{"compound": "LaAuSe2", "space_group": "Pnnm, no. 58", "system": "biaxially strained by -4.5% in the (010) plane, cell otherwise fixed", "method": "MN15", "calculated E_gap [eV]": 3.27}
{"compound": "Ga5P3As2", "space_group": "Cm, no. 8", "system": "at a pressure of 2 GPa", "measured": "GaAs0.4P0.6 (alloy, F-43m) at ambient pressure: band gap = 2.1 eV (300 K)", "method": "HSE06", "calculated E_gap [eV]": 2.06}
{"compound": "In5N4P", "space_group": "R3m, no. 160", "system": "uniaxial strain ∥ [0001]: -2.25%", "method": "HSE06", "calculated E_gap [eV]": 0.00}
{"compound": "YSi2", "space_group": "P6/mmm", "system": "+1.6% uniaxial strain along [0001], other dimensions held", "measured": "unstrained YSi2 (phase not stated): band gap = 0 eV (metallic, no gap)", "method": "HSE06", "calculated E_gap [eV]": 0.00}
{"compound": "W2MoS6", "space_group": "Cm, no. 8", "system": "+2.4% biaxial strain parallel to (001)", "method": "HSE06+D3(BJ)", "calculated E_gap [eV]": 1.43}
{"compound": "Ba2AlTaO6", "space_group": "Fm-3m", "method": "HSEsol+SOC", "calculated E_gap [eV]": 5.07}
{"compound": "MgCdO2", "space_group": "R-3m", "method": "HSE06", "calculated E_gap [eV]": 2.87}
{"compound": "MgInGa4S8", "space_group": "F-43m, no. 216", "method": "HSE12s", "calculated E_gap [eV]": 0.00}
{"compound": "In3BPSb3", "space_group": "R3m, no. 160", "method": "r²SCAN", "calculated E_gap [eV]": 0.00}
{"compound": "Mg3Hf2TiIr3Al3", "space_group": "Imm2, no. 44", "method": "LDA", "calculated E_gap [eV]": 0.99}
{"compound": "Rb2GaAlO4", "space_group": "I-4, no. 82", "method": "PBEsol", "calculated E_gap [eV]": 3.58}
{"compound": "WTiSi3C5", "space_group": "P3m1, no. 156", "system": "uniaxial strain ∥ [11-20]: -1.6%", "method": "HISS", "calculated E_gap [eV]": 0.00}
{"compound": "MoPd4", "space_group": "R-3m", "system": "-1.5% biaxial strain in the (0001) plane", "method": "PBEsol", "calculated E_gap [eV]": 0.00}
{"compound": "In3GaSe3S", "space_group": "R3m", "system": "at 3 GPa", "method": "r2SCAN+D3(BJ)", "calculated E_gap [eV]": 0.95}
{"compound": "ZnPbSn2S2Se2", "space_group": "P2/m, no. 10", "method": "PBEsol", "calculated E_gap [eV]": 0.00}
{"compound": "CaPtCu4", "space_group": "P-6m2", "method": "r²SCAN", "calculated E_gap [eV]": 0.00}